DFT results

Within DFT-LDA, C3 Cl1 N1 (space group P2_1/m, #11) is found to have a calculated Eg (direct) of 3.896 eV.
In5GaAlN7 (space group R3m) was studied in OFR2, where its calculated Eg (direct) equals 0.598 eV.
Within HSE06 hybrid DFT, Ba3 Ni4 O8 Sr1 (space group Imm2, #44) (+1% uniaxial strain along [001]) is found to have a calculated Eg (direct) of 2.877 eV.
In2GaN3 (space group Immm) was studied in DFT (PBEsol), where its calculated Eg (direct) equals 0.402 eV.
Cs2PdH6 (space group Fm-3m) (on the lattice of Rb2PdH6) was studied in HSE06 hybrid DFT, where its calculated Eg (direct) equals 4.229 eV, its G_VRH equals 5.25 GPa, its isotropic Young's modulus in the Voigt–Reuss–Hill (VRH) scheme equals 14.66 GPa, its elastic constant C11 equals 30.33 GPa, its elastic constant C12 equals 20.64 GPa and its elastic constant C44 equals 5.53 GPa.
C8H10N2O3 (space group Cc, #9) (at 4 GPa) was studied in DFT-LDA, where its calculated Eg (direct) equals 2.161 eV.
Within CAM-B3LYP, Co1 Nb1 O6 Pb2 (space group Fm-3m, #225) is found to have a calculated Eg (direct) of 6.411 eV.
Within DFT (PBEsol), Cd4 Hg2 S3 Se3 (space group P3m1, #156) (+1.6% biaxial strain in the (0001) plane) (remark: doubtful: the gap is so narrow that the bands may be crossed or inverted) is found to have a calculated Eg (direct) of 0.043 eV.
Pb2 Se1 Te2 Zn1 (space group I4/mmm, #139) was studied in HSE06 hybrid DFT, where its calculated Eg (direct) equals 1.070 eV.
Within HSE06 hybrid DFT, Ag1 Ga1 S2 Se2 Zn2 (space group Cm, #8) is found to have a calculated Eg (direct) of 1.434 eV.
Within mBEEF, F8 Ge2 Zr1 (space group C2/m, #12) is found to have a calculated Eg (direct) of 4.801 eV.
Within r2SCAN meta-GGA, X2-yttrium oxyorthosilicate (space group C2/c, #15) is found to have a calculated Eg (direct) of 5.442 eV. Measurements on Y2SiO5 (C2/c) find an optical gap of 6.69 eV (8 K).
Within LAK, Ca1 Sb1 Sr1 (space group I4/mmm, #139) is found to have a calculated Eg (direct) of 0.526 eV.
C14H14I2N2OZn (space group P-1) was studied in DFT-LDA, where its calculated Eg (direct) equals 1.880 eV.
Within rev-vdW-DF2, Ge2PbCl7F (space group Cm) (on the lattice of Ge2SnCl7F) is found to have a calculated Eg (direct) of 1.978 eV.
Within HSE06 hybrid DFT, O3 S1 Zn4 (space group I-42m, #121) (-0.8% uniaxial strain along [110]) is found to have a calculated Eg (direct) of 2.281 eV, a hole conductivity effective mass (directional harmonic mean) of 0.567 m_e, a strain energy per atom of 0.423 meV per atom and a uniaxial normal stress (compression negative) of -0.986 GPa.